DFT results

rev-vdW-DF2 gives CuGa2La (space group Cmmm) (under 9 GPa pressure) a theoretical band gap of 0.00 eV.

PET-OMat-S (machine-learned potential) predicts that Al2InNP2 (space group I-4m2) has a shear modulus (VRH average) of 43.82 GPa, an isotropic Young's modulus in the Voigt–Reuss–Hill (VRH) scheme of 113.4 GPa, a single-crystal elastic constant C11 of 164.3 GPa, a single-crystal elastic constant C12 of 52.78 GPa, a single-crystal elastic constant C13 of 72.14 GPa and a single-crystal elastic constant C33 of 109.7 GPa.

PBE gives Cu6Dy2MnZn3 (space group P2/m) a ΔH_f of -0.21 eV per atom.

PBEsol predicts that InGaAlSb3 (space group Cm) has a theoretical band gap of 0.00 eV.

PBE gives FeLi3N2 (space group Ibam) ([001], [100] shear strain component = +3.6%) a magnetic moment per atom of 0.16 μB/atom.

PBE+D3(BJ) predicts that ReSTe (space group P-6m2) has a unit-cell edge length a of 3.315 Å, a lattice parameter c of 12.73 Å, a density of 9.482 g/cc, an average nearest-neighbor distance ⟨d_NN⟩ of 2.554 Å, a minimum first-shell distance around Re of 2.397 Å and a maximum distance from Re to its first-shell neighbors of 2.711 Å.

MACE-MPA-0 (machine-learned potential) predicts that 1T-PdTe2 (biaxially strained by +1% in the (0001) plane) (remark: without LO-TO splitting) has a maximum zone-center phonon frequency (no LO-TO splitting) of 151 cm-1.

Experimentally, unstrained HfO2 (phase not stated) has a band gap of 5.5 eV (approximate). GW (G0W0 from PBE) predicts that HfO2 (space group P-3m1) ([11-20], [0001] shear strain component = +1.8%) has a theoretical band gap of 6.36 eV.

r2SCAN gives LiCaTiH6 (space group F-43m) (remark: doubtful: it includes the strain energy of another functional's geometry) a ΔH_f of -0.24 eV per atom.

PET-MAD-S 1.6 (machine-learned potential) gives MgSiAs2O8 (space group Amm2) a volume per atom of 11.1 Å³ per atom.

When Mg0.5Zn0.5O (alloy, P63mc) is measured, the band gap is 4.5 eV (film). HSE06@PBE gives ordered Mg0.5Zn0.5O (space group P3m1) (biaxially strained by +0.8% in the (0001) plane) a theoretical minimum direct band gap of 3.298 eV.

HSEsol gives a sheet of ZrS2 an electron affinity χ of 5.11 eV.